Q: What does PBE give for Ni13Pr4B4 in Cmmm?
A: The volume per atom is 14.1 Å^3/atom.

Task: estimate the r²SCAN+D4 result for C14H16Cl2N2O6 in P-1 (-1.2% biaxial strain in the (100) plane).
Answer: volume per atom 9.3 Å^3/atom
Experiment gives unstrained C14H16Cl2N2O6 (P-1) a volume of 9.91 Å³/atom (180 K, diffraction).

Q: What does PBEsol give for In4PAsSb2 in Fmm2?
A: The volume per atom is 30.6 Å^3/atom.

Task: estimate the r2SCAN result for SrLa2PbO6 in R-3.
Answer: volume per atom 16.7 Å^3/atom

Task: estimate the r2SCAN result for Fe5ZrSc4 in P4/mmm (2 GPa) (remark: doubtful: the cell's symmetry or starting geometry may have kept it from a lower structure).
Answer: volume per atom 16.5 Å^3/atom

Q: What does r2SCAN give for AgLi5Se4 in C2/m?
A: The volume per atom is 22.2 Å^3/atom.

Q: What does PBEsol give for Bi2W in I4/mcm?
A: The volume per atom is 23.4 Å^3/atom.

Q: What does HSE06 give for HfAc2N2S2 in I4/mmm?
A: The volume per atom is 19.9 Å^3/atom.